| Formula | Space group | Method | Result | experimental value |
|---|---|---|---|---|
| galena (PbS) | Fm-3m | PBEsol | G_H 32.08 GPa; isotropic Young's modulus in the Voigt–Reuss–Hill (VRH) scheme 81.56 GPa; C11 144.6 GPa; C12 16.78 GPa; C44 19.44 GPa; ν_VRH 0.271 | shear modulus 32.6 GPa (galena, 293 K), Young's modulus 83.3 GPa (galena, isotropic mean value for mineral), C11 127 GPa (rock salt, 300 K), C12 29.8 GPa (300 K), C44 24.8 GPa (300 K), Poisson's ratio 0.28 (rock salt, ultrasonic sound velocity) |
| rhombohedral ScLuLa2O6 | No. 146 | SevenNet-l3i5 (machine-learned potential) | G_H 51.51 GPa; isotropic Young's modulus in the Voigt–Reuss–Hill (VRH) scheme 132.6 GPa; C11 210.4 GPa; C12 89.03 GPa; C13 53.54 GPa; C33 147.1 GPa | - |
| monoclinic Zn4S2SeTe | No. 8 | PET-MAD-S 1.6+D3(BJ) (machine-learned potential) | G_H 30.69 GPa; isotropic Young's modulus in the Voigt–Reuss–Hill (VRH) scheme 79.65 GPa | - |
| monoclinic Ga5As4Sb | No. 8 | PET-MAD-S 1.6 (machine-learned potential) | G_H 38.45 GPa; isotropic Young's modulus in the Voigt–Reuss–Hill (VRH) scheme 94.98 GPa; ν_VRH 0.235; theoretical Vickers hardness (H_v, empirical model) 5.806 GPa; longitudinal sound velocity v_l (polycrystalline) 4.560 km s⁻¹; aggregate shear-wave velocity V_S 2.683 km s⁻¹ | - |
| monoclinic NiCoGeSi | No. 4 | SevenNet-l3i5 (machine-learned potential) | G_H 47.43 GPa; isotropic Young's modulus in the Voigt–Reuss–Hill (VRH) scheme 130.7 GPa; ν_VRH 0.378; longitudinal sound velocity v_l (polycrystalline) 5.649 km s⁻¹; aggregate shear-wave velocity V_S 2.504 km s⁻¹; Debye temperature Θ_D from the average sound velocity 367.6 K | - |
| monoclinic GaAlIn6N8 | No. 8 | GFN1-xTB (tight binding) | G_H 32.70 GPa; isotropic Young's modulus in the Voigt–Reuss–Hill (VRH) scheme 86.51 GPa; maximum phonon frequency at Γ (simulation cell) 471.6 cm^-1; energy of mixing ΔE_mix (reference states: In3GaN4 and In3AlN4, both in space group Pm) -6.522 meV/atom | - |
| Ni3Pt5GeSi7 | Pm | PET-OMat-S (machine-learned potential) | G_H 64.97 GPa; isotropic Young's modulus in the Voigt–Reuss–Hill (VRH) scheme 172.4 GPa; maximum phonon frequency at Γ (simulation cell) 422.7 cm^-1; energy of mixing ΔE_mix (reference states: Ni8GeSi7 and Pt8GeSi7, both in space group Pm) 2.306 meV/atom | - |
| tetragonal Pb5S2Se3 | No. 139 | PBEsol | G_H 31.13 GPa; isotropic Young's modulus in the Voigt–Reuss–Hill (VRH) scheme 78.80 GPa; C11 95.82 GPa; C12 58.86 GPa; C13 13.22 GPa | - |
| HgGaAlO4 | R3m | MACE-MPA-0 (machine-learned potential) | G_H 32.75 GPa; isotropic Young's modulus in the Voigt–Reuss–Hill (VRH) scheme 91.74 GPa; C11 208.7 GPa; C12 142.2 GPa; C13 105.6 GPa; C33 262.2 GPa | - |
| monoclinic Pb2Sn2P2BrCl | No. 10 | PET-OMAD-S (machine-learned potential) | G_H 17.16 GPa; isotropic Young's modulus in the Voigt–Reuss–Hill (VRH) scheme 45.44 GPa; maximum phonon frequency at Γ (simulation cell) 231.7 cm^-1; energy of mixing ΔE_mix (reference states: SnPbPBr and SnPbPCl, both in space group P2/m) -0.665 meV/atom; ν_VRH 0.324; longitudinal sound velocity v_l (polycrystalline) 3.202 km s⁻¹ | - |
| hexagonal Mg6Se2STe3 | No. 189 | PET-OMAD-S (machine-learned potential) | G_H 25.18 GPa; isotropic Young's modulus in the Voigt–Reuss–Hill (VRH) scheme 65.76 GPa; maximum phonon frequency at Γ (simulation cell) 332.6 cm^-1; energy of mixing ΔE_mix (reference states: Mg2STe and Mg2SeTe, both in space group P-6m2) -0.003 meV/atom; ν_VRH 0.306; longitudinal sound velocity v_l (polycrystalline) 4.517 km s⁻¹ | - |
| chalcopyrite-type zinc germanium diphosphide | - | LDA | G_H 54.44 GPa; isotropic Young's modulus in the Voigt–Reuss–Hill (VRH) scheme 136.0 GPa; C11 140.2 GPa; C12 64.72 GPa; C13 65.50 GPa; C33 140.1 GPa | - |
| orthorhombic Mo2WTa3 | No. 38 | EAM (force field) | G_H 95.24 GPa; isotropic Young's modulus in the Voigt–Reuss–Hill (VRH) scheme 251.7 GPa; maximum phonon frequency at Γ (simulation cell) 226.3 cm^-1; energy of mixing ΔE_mix (reference states: W2Mo and Ta2Mo, both in space group Fmmm) -5.219 meV/atom; ν_VRH 0.321; longitudinal sound velocity v_l (polycrystalline) 4.878 km s⁻¹ | - |
| monoclinic GaIn3TeSe3 | No. 8 | PET-OMAD-S+D3(BJ) (machine-learned potential) | G_H 17.42 GPa; isotropic Young's modulus in the Voigt–Reuss–Hill (VRH) scheme 44.60 GPa | - |
| monoclinic Hg2Cs4TeS3 | No. 6 | PET-MAD-S 1.6 (machine-learned potential) | G_H 3.74 GPa; isotropic Young's modulus in the Voigt–Reuss–Hill (VRH) scheme 10.31 GPa; maximum phonon frequency at Γ (simulation cell) 359.8 cm^-1; ν_VRH 0.380; longitudinal sound velocity v_l (polycrystalline) 2.011 km s⁻¹; aggregate shear-wave velocity V_S 0.884 km s⁻¹ | - |
| monoclinic Cd5MgSSe2Te3 | No. 8 | PET-OMAD-S (machine-learned potential) | G_H 13.62 GPa; isotropic Young's modulus in the Voigt–Reuss–Hill (VRH) scheme 37.08 GPa; maximum phonon frequency at Γ (simulation cell) 314.9 cm^-1; energy of mixing ΔE_mix (reference states: Cd6SSe2Te3 and Mg6SSe2Te3, both in space group Cm) 6.890 meV/atom | - |
| cubic Si4GeC3 | No. 215 | PBEsol | G_H 107.6 GPa; isotropic Young's modulus in the Voigt–Reuss–Hill (VRH) scheme 264.2 GPa; energy of mixing ΔE_mix (reference states: SiGe and SiC, both in space group F-43m) 389.2 meV/atom; ν_VRH 0.228; theoretical Vickers hardness (H_v, empirical model) 16.24 GPa; longitudinal sound velocity v_l (polycrystalline) 9.159 km s⁻¹ | - |
| monoclinic NiPd | No. 12 | MACE-MPA-0 (machine-learned potential) | G_H 51.41 GPa; isotropic Young's modulus in the Voigt–Reuss–Hill (VRH) scheme 140.0 GPa; ν_VRH 0.361; longitudinal sound velocity v_l (polycrystalline) 4.791 km s⁻¹; aggregate shear-wave velocity V_S 2.232 km s⁻¹; Debye temperature Θ_D from the average sound velocity 315.9 K | - |
| monoclinic Ge4STeSe2 | No. 6 | rVV10 | G_H 13.23 GPa; isotropic Young's modulus in the Voigt–Reuss–Hill (VRH) scheme 34.10 GPa; maximum phonon frequency at Γ (simulation cell) 274.6 cm^-1; ν_VRH 0.289 | - |
| tetragonal Sn3Si | No. 115 | PBEsol | G_H 27.03 GPa; isotropic Young's modulus in the Voigt–Reuss–Hill (VRH) scheme 68.67 GPa; enthalpy of mixing ΔH_mix with respect to pure Fd-3m silicon and Fd-3m tin 103.0 meV/atom | - |
| monoclinic Au4NiFe3 | No. 10 | EAM (force field) | G_H 39.28 GPa; isotropic Young's modulus in the Voigt–Reuss–Hill (VRH) scheme 108.4 GPa; maximum phonon frequency at Γ (simulation cell) 209.1 cm^-1 | - |
| 3C-gallium monophosphide | - | PBE | G_H 49.13 GPa; isotropic Young's modulus in the Voigt–Reuss–Hill (VRH) scheme 122.1 GPa; C11 125.3 GPa; C12 55.90 GPa; C44 62.02 GPa; ν_VRH 0.242 | shear modulus 56.5 GPa, Young's modulus 139 GPa (polycrystal, 298 K), C11 141.2 GPa (cubic ZnS structure), C12 62.4 GPa, C44 70.33 GPa (single crystal, 300 K), Poisson's ratio 0.244 (isotropic average of measured elastic constants) |
| monoclinic Nb4AsP3 | No. 5 | MACE-MPA-0 (machine-learned potential) | G_H 104.8 GPa; isotropic Young's modulus in the Voigt–Reuss–Hill (VRH) scheme 268.1 GPa; ν_VRH 0.280 | - |
| orthorhombic PdTiSi2 | No. 31 | PET-MAD-S 1.6 (machine-learned potential) | G_H 49.11 GPa; isotropic Young's modulus in the Voigt–Reuss–Hill (VRH) scheme 131.8 GPa; ν_VRH 0.343; longitudinal sound velocity v_l (polycrystalline) 5.783 km s⁻¹; aggregate shear-wave velocity V_S 2.830 km s⁻¹; Debye temperature Θ_D from the average sound velocity 390.4 K | - |